According to MEAM (force field), TiPt (P4/mmm, #123) has a volume of 16 Å^3/atom. In experiments on TiPt (Pm-3m), the volume is 16.26 Å³/atom (diffraction).

At the EAM (force field) level, NiPt7Al4 (Pm, #6) (remark: doubtful: it relaxed to a cell whose proportions differ from the given one's by over 8%) shows a volume of 15 Å^3/atom.

At the rVV10 level, MoSn4S10 (C2/m) shows a volume of 23 Å^3/atom.

At the PET-OMat-S (machine-learned potential) level, SrIrIn2Ga2 (Pmma, #51) shows a volume of 22 Å^3/atom.

At the DFT (PBEsol) level, Mg3RhAg2 (P4/mmm) shows a volume of 17 Å^3/atom.

According to DFT (PBEsol), Cd2HgTe3 (Pmn21, #31) has a volume of 34 Å^3/atom.

According to PET-OMat-S (machine-learned potential), CrMo2Co5 (Cmmm, #65) has a volume of 12 Å^3/atom.

According to AM05, Cs2LiAlH6 (Fm-3m, #225) has a volume of 15 Å^3/atom.

At the DFT (PBEsol) level, SnGe3C4 (Cm, #8) (remark: doubtful: it relaxed to a cell whose proportions differ from the given one's by over 8%) shows a volume of 18 Å^3/atom.

According to r2SCAN+rVV10, Ni6In2C (Fm-3m) has a volume of 12 Å^3/atom.

According to hybrid DFT (HSE06), Ni3GaB (R-3m, #166) has a volume of 11 Å^3/atom.

At the DFT (PBEsol) level, RhPt2Zn (R-3m, #166) shows a volume of 14 Å^3/atom.

According to r2SCAN+SOC, Nb5Cu (P2/m, #10) has a volume of 17 Å^3/atom.

At the DFT (PBEsol) level, CoPt3Cu4 (C2, #5) (remark: doubtful: it relaxed to a cell whose proportions differ from the given one's by over 8%) shows a volume of 13 Å^3/atom.

According to DFT (r2SCAN), Ti3CoS6 (R-3, #148) has a volume of 17 Å^3/atom.

At the r2SCAN+rVV10 level, GaNbO4 (I41md) shows a volume of 11 Å^3/atom. As measured, GaNbO4 (C2) has a volume of 12.59 Å³/atom (diffraction).

According to MACE-MPA-0 (machine-learned potential), Pt6GaAl (P4/mmm, #123) has a volume of 15 Å^3/atom.

According to MACE-MPA-0 (machine-learned potential), BeZnTe2 (P3m1, #156) has a volume of 26 Å^3/atom.

At the DFT (PBEsol) level, IrPTe (P21/c, #14) shows a volume of 19 Å^3/atom.

At the hybrid DFT (HSE06) level, MgCd4Se5 (I-4, #82) shows a volume of 28 Å^3/atom.

According to DFT (PBEsol), Nb4B2SnGe (P-6m2, #187) has a volume of 15 Å^3/atom.

At the hybrid DFT (HSE06) level, Pb4Cd2Te3Se3 (C2, #5) shows a volume of 30 Å^3/atom.

At the DFT (r2SCAN) level, Zr3CoGe2 (Pnma, #62) shows a volume of 18 Å^3/atom.

According to DFT (PBEsol), Zr3VN4 (Pm-3m, #221) (remark: not the ground state) has a volume of 11 Å^3/atom.